DFT results

Q: What does DD-r2SCANH with spin-orbit coupling give for metaarsenious acid [Pna2₁, no. 33]?
A: The calculated bandgap energy is 6.44 eV.

Q: What does HSE06+D3 give for CaHK₃O₈P₂ [C2/m, no. 12]?
A: The calculated bandgap energy is 7.09 eV.

Q: What does HSE06 give for wurtzite-stannite Ag₂GeHgS₄?
A: The calculated bandgap energy is 1.35 eV.

Q: What does r2SCAN+rVV10 give for La₃OTi [Pm3̄m, no. 221]?
A: The calculated bandgap energy is 0.00 eV.

Task: estimate the r²SCAN result for MoN₂Ti [P6₃/mmc, no. 194].
Answer: calculated bandgap energy 0.00 eV

Q: What does r2SCAN+U give for tetragonal Ba₂CoO₇Si₂?
A: The calculated bandgap energy is 3.85 eV.

Task: estimate the HSE06 result for alpha-mercury(I) molybdate.
Answer: calculated bandgap energy 2.59 eV

Task: estimate the HSEsol result for Ag₂GaInTe₄ [I4̄, no. 82].
Answer: calculated bandgap energy 1.10 eV
When AgGa0.5In0.5Te2 (alloy, I-42d) is measured, the band gap is 1.12 eV (film, 295 K, optical absorption edge).